First-principles data

At the the Boltzmann equation for a metal (r2SCAN, scaled by Ziman's formula, with PBEsol's spin-orbit correction) level, Y4SbSe3 [R-3m] (spin-orbit: if heavy) shows a phonon-limited resistivity at 77 K from the Ziman formula (r2SCAN, including any spin-orbit correction) of 9.80 μΩ·cm. At the PBEsol level, Y2Ge [Cmcm] shows a formation enthalpy of -0.71 eV/atom. According to r2SCAN+DMFT at 600 K with a fixed double counting, paramagnetic, with an assumed rate for phonons, Heusler Co2MnGa [Fm-3m] has a ρ(T = 600 K) calculated within DMFT of 182 μΩ·cm. According to Meep, on r2SCAN, B20 cobalt monogermanide [P213] has a wire-grid PER at 193 nm of 24.2 dB and a transmittance of the wire-grid polariser at a wavelength of 193 nm of 39 %. At the r2SCANh level, HgCu2SiS4 [Pmn21] shows a volume per atom of 19.2 Å3/atom. According to Boltzmann equation in r2SCAN+U, NaLa4S5 [I4/m] (remark: without scattering by electrons; metallic, and in good metals electrons carry most of the heat; the lattice part leaves out scattering by electrons, so may be too high) has a lattice thermal conductivity anisotropy κ_max/κ_min at 300 K (r2SCAN+U, BTE) of 1.55, a minimum over directions of the lattice thermal conductivity κl at 300 K from Boltzmann transport using r2SCAN with a Hubbard U correction of 12.14 W/(m K) and an average lattice thermal conductivity at 300 K (r2SCAN+U) of 14.4 W/(m K). At the r²SCAN level, AlInTi4N2 [P-3m1] shows a magnetic moment per atom of 0.00 Bohr magnetons per atom. According to r²SCAN, HfSb [P63/mmc] has a magnetic moment per atom of 0.00 Bohr magnetons per atom. According to r²SCAN, Ag3Pd6Ge [C2/m] has a volume per atom of 15.7 Å3/atom. According to r²SCAN, Al4ThSi2 [Cmmm] has a hyperbolic bandwidth of 0.00 eV, a chroma C* of 0.0, a CIE L* of 89, a CIELAB a* of 0.00, a color coordinate b* of 0.0 and a lowest principal plasma energy of 5.17 eV. At the r2SCAN+rVV10 level, Hg2ZnSe2S [Cmc21] shows a calculated energy gap of 0.25 eV. According to r2SCAN+U, VAgTeO6 [P-31c] has a formation enthalpy of -1.40 eV/atom. According to strained cells' levels (r2SCAN, without spin-orbit coupling), ZnAlAsSe [R3m] has a deformation potential Ξ of the conduction band of 5.2 eV. At the HSE06 level, Mg2InSbO6 [R3] shows a calculated smallest direct gap of 4.16 eV. At the time-dependent r2SCAN level, 5H-AlCaSi [P-6m2] shows a main peak position of the TDDFT energy-loss function of 14.1 eV. At the HSE06 level, VScLiO4 [Imma] shows a calculated smallest direct gap of 3.02 eV. According to r2SCAN, for the best-conducting or the mean polarisation, V5SiB2 T2 phase (remark: above a zero of ε1 at 0.42 eV that is too damped to count) has an energy ħω_pl of the lowest plasma resonance (highest-conductivity or mean polarisation) of 22.36 eV. At the r2SCANh level, SnLi4Se4 [Pmn21] (spin polarization neglected) shows a calculated energy gap of 2.82 eV. At the r2SCAN+rVV10 level, Hg2GeSiAs4 (116) [I-4] shows a surface formation energy of 0.70 J/m2. At the r²SCAN level, the (0001) surface of V3MoO6 [R3] shows a surface formation energy of 1.65 J/m2. According to a photodiode's simulation (drift-diffusion, with HSE06's gap and AMSET on r2SCAN's bands), triclinic magnesium pyrovanadate has a photodiode f_3dB of 0.17 GHz, a bandwidth × quantum efficiency of 0.17 GHz, a photocurrent density at saturation of 16.5 A/cm² and a QE (λ = 193 nm) of 100 %. At the r²SCAN level, CuAs (0001) [P63/mmc] shows a surface formation energy of 0.67 J/m2. At the r²SCAN level, HgAu2Mg3 [P4/mmm] shows a volume per atom of 18.4 Å3/atom. At the r²SCAN level, Rh4Ca3Ge4 [I-43m] shows a bulk modulus of 112 GPa. At the r²SCAN level, chalcopyrite-type zinc tin phosphide shows a lattice contribution to the thermal conductivity along a at 300 K (Boltzmann transport, r2SCAN functional) of 37.97 W/(m K), a b-axis lattice thermal conductivity at 300 K from the Boltzmann transport equation with r2SCAN of 37.97 W/(m K), a κL along c at 300 K (r2SCAN-BTE) of 38.88 W/(m K), a phonon MFP at 50% of cumulative κL at 300 K from the Boltzmann transport equation with r2SCAN of 411.2 nm, an isotopically pure average lattice thermal conductivity at 300 K (r2SCAN, BTE) of 43.74 W/(m K) and a Γ_4ph/Γ_total of heat-carrying phonons at 300 K (r2SCAN, BTE) of 14.2 %. When ZnSnP2 (I-42d) is measured, the thermal conductivity is 4.2 W/(m K) (polycrystal, 300 K, flash thermal diffusivity). According to PBEsol, Reuss's bound at 300 K, Mo3Ir [Pm-3n] has a bulk modulus in the Reuss approximation at 300 K calculated with the PBEsol functional of 294.5 GPa. At the HSE06, with r2SCAN's spin-orbit correction level, Y3Si6N11 [P4bm] (wavelength: 193, thickness: 2000, diameter: 50, bias: 3, gap: HSE06, bands: semilocal, electron mobility: 20) (remark: with an input set by hand) shows a calculated band gap energy Eg of the photodiode material of 4.31 eV. According to r²SCAN, the (012) surface of ScCrC2 [Pmmn] has a surface formation energy of 2.07 J/m2. At the r²SCAN level, Zr3GaN [Cmcm] shows a ρ of 6.92 g/cm³, an energy relative to the most stable decomposition products of -61 meV atom⁻¹, an atomisation energy per atom of 6.13 eV/atom and an electronic density of states at the Fermi level N(EF) of 0.52 per eV per atom. According to harmonic phonons in HSE06 (as a correction to r2SCAN's), hexagonal GaInO3 has an average phonon frequency (HSE06) of 359.9 1/cm, a harmonic ZPVE at the HSE06 level of 66.9 meV atom⁻¹, a HSE06 frequency of the lowest cell-doubling zone-boundary mode (imaginary modes shown as negative) of 52 1/cm and a highest phonon wavenumber from the HSE06 hybrid functional of 681 1/cm. According to r²SCAN, SnZnHf5Sb2 (312) [Cmcm] has a surface formation energy of 1.53 J/m2. According to the Boltzmann equation for a metal (r2SCAN, scaled by Ziman's formula, with PBEsol's spin-orbit correction), NbTaSe [P4/nmm] has a phonon-limited resistivity at 77 K from the Ziman formula (r2SCAN, including any spin-orbit correction) of 17.39 μΩ·cm.